{"compound": "Hf2Rh", "space_group": "I4/mcm", "method": "HSE06", "remark": "doubtful: it includes the strain energy of another functional's geometry", "ΔEf [eV atom⁻¹]": -0.66, "observed": "Hf2Rh (Fd-3m): formation enthalpy = -201 kJ/mol (give or take 0.016)"}
{"compound": "orthorhombic Al₃BP₃Sb", "space_group": "#25", "method": "PET-OMat-S (machine-learned potential)", "ΔEf [eV atom⁻¹]": -0.22}
{"compound": "orthorhombic Cu₄PdLa", "space_group": "#65", "method": "PBEsol", "ΔEf [eV atom⁻¹]": -0.31}
{"compound": "monoclinic Nb₂Ta₂Hf₄Si₃Ge", "space_group": "#5", "method": "PET-OMat-S (machine-learned potential)", "ΔEf [eV atom⁻¹]": -0.65}